PBEsol gives Ba₃Bi₂O₆ [I4/mmm] a lowest optical phonon at the zone centre (negative if imaginary) of 24.00 cm⁻¹.
PBE gives MgIrAs₂ [R3m] (at a pressure of 4.5 GPa) a change in volume of -5.522 %.
PBE predicts that ordered Si₀.₅Sn₀.₅ [P6̄m2] has a volume of 28 Å³/atom.
PBE gives YbReMnSb2 [P3m1] (-1.5% uniaxial strain along [0001]) (remark: 4f moments left out) a net magnetic moment of 0.5 μB/atom.
PBE predicts that IrCu₂NiAl₄ [Pmm2] has a density of states within about 0.2 eV of the Fermi level of 0.312 states/eV per atom.
optB88-vdW+U predicts that MnSe [Cmc21] (remark: doubtful) has a mean electron effective mass of 0.95 m_e.
PBE gives WNiAl₃ [I4mm] a density of states within about 0.2 eV of the Fermi level of 0.637 states/eV per atom.
PBE predicts that YHg [Pm-3m] (on the lattice of CaHg) has a mean distance to the nearest neighbour of 3.293 Å and a mean distance from the Y site to its 8 nearest neighbours of 3.293 Å.
r²SCAN+rVV10 gives TaTi₃S₈ [P3̄m1] a density of states within about 0.4 eV of the Fermi level of 0.239 states/eV per atom.
PW91 gives Ni₃Fe [Pmmn] (shear strain of +1.5% between the [100] and [001] directions) a net magnetic moment of 1.1 μB/atom. In the lab, unstrained Ni3Fe (Pm-3m) shows a saturation moment per atom of 1.183 μB (magnetic induction).
PBE gives K2NiF4-type Ba2RuO4 [I4/mmm] (+1% uniaxial strain along [100]) a density of states within about 0.2 eV of the Fermi level of 0.571 states/eV per atom, an energy relative to the unstrained cell of 0.360 meV/atom and a uniaxial stress, positive in tension of 0.876 GPa.
GFN1-xTB (tight binding) gives zinc-blende GaN [F-43m] (at 8 GPa) a volume of 12 Å³/atom. Measurements on GaN (P63mc) at ambient pressure find a volume of 11.52 Å³/atom (diffraction).
HSE06@PBE predicts that a two-dimensional crystal of Bi₂Se₂Te (+2% equibiaxial in-plane strain) has a theoretical band gap of 1.5 eV.
PBEsol predicts that ScInAl₂O₆ [R3] (-2% isotropic strain within the (0001) plane) has a mean electron effective mass of 0.43 m_e.
LDA gives LiBiO₃ (lithium bismuthate) [R3̄c] (remark: doubtful: it includes the strain energy of another functional's geometry) a formation energy of -1.5 eV/atom.
SevenNet-l3i5 (machine-learned potential) gives ordered Hf₀.₇₅Zr₀.₂₅O₂ [P1] a volume of 12 Å³/atom.
PBE+D3(BJ) gives H₂CdO₂ [P3̄m1] (uniaxially strained by -1.5% along [0001]) a theoretical band gap of 1.6 eV. In experiments on H2CdO2 (P-3m1), the band gap is 4.45 eV (nanostructure, 40 nm, optical absorption).
PBEsol+D3 predicts that CuGaCl₄ [Cmmm] (at a pressure of 2 GPa) (remark: doubtful: the gap is so narrow that the bands may be inverted) has a hole mass (harmonic mean over directions) of 1.881 m_e.
PBE predicts that In₂GaAl₃N₆ [P31m] (uniaxially strained by +2.4% along [0001], zero transverse strain) has a mean electron effective mass of 0.16 m_e.
PET-OMat-S (machine-learned potential) gives Nb₃Mn₃Al₂ [R3m] an elastic constant C44 of 58.20 GPa, a Poisson's ratio (Hill average) of 0.312, a longitudinal speed of sound in a polycrystal of 5.474 km/s, a transverse speed of sound in a polycrystal of 2.861 km/s and an elastic Debye temperature of 388.0 K.
mBJ predicts that ordered Mg₀.₅Cd₀.₅Ge₀.₅Si₀.₅O₃ [R3] (+1.5% isotropic strain within the (0001) plane) has a mean electron effective mass of 0.39 m_e.
LDA predicts that B11 TiCu has a volume of 13 Å³/atom. In the lab, TiCu (P4/nmm) shows a volume of 14.22 Å³/atom (diffraction).
PBE gives alpha-calcium metal (at a pressure of 4 GPa) a volume of 35 Å³/atom. In experiments on Ca (Fm-3m) at ambient pressure, the volume is 43.63 Å³/atom (299 K, diffraction).
r2SCAN predicts that LiV₃Mn₂O₈ [C2/m] has a net magnetic moment of 1.0 μB/atom.
revPBE predicts that NbN (niobium mononitride) [Fm3̄m] has a mean Fermi velocity of 8.694 10⁵ m/s.
MEAM (force field) gives PdNi₃ [C2/m] a bulk modulus of 187 GPa.
rSCAN gives a two-dimensional crystal of AsP (-0.75% equibiaxial in-plane strain) an ionization energy of 4.7 eV.
PBEsol predicts that Li₂Mn₂CoO₈ [C2/m] (-2% isotropic strain within the (001) plane) (remark: doubtful) has a volume of 10 Å³/atom.
PBE gives a two-dimensional crystal of CoBr₂ (cobalt dibromide) (-1.5% equibiaxial in-plane strain) a largest spin moment on one atom of 2.436 μB.
WC gives Gd₂O₃ (gadolinium(III) oxide) [P4̄m2] a theoretical band gap of 1.2 eV. Measurements on Gd2O3 (Ia-3) find a band gap of 5.4 eV (at an unstated temperature).
LDA predicts that trigonal tellurium [P3₁21] has a volume of 31 Å³/atom. When Te (P3121) is measured, the volume is 34.00 Å³/atom (diffraction).
PBEsol gives FeCoPdNi [Pmmm] (-2% uniaxial strain along [100]) a density of states within about 0.2 eV of the Fermi level of 0.707 states/eV per atom, a spin polarisation near the Fermi level of -59.34 %, a largest spin moment on one atom of 2.836 μB, an energy relative to the unstrained cell of 1.908 meV/atom and a uniaxial stress, positive in tension of -2.670 GPa.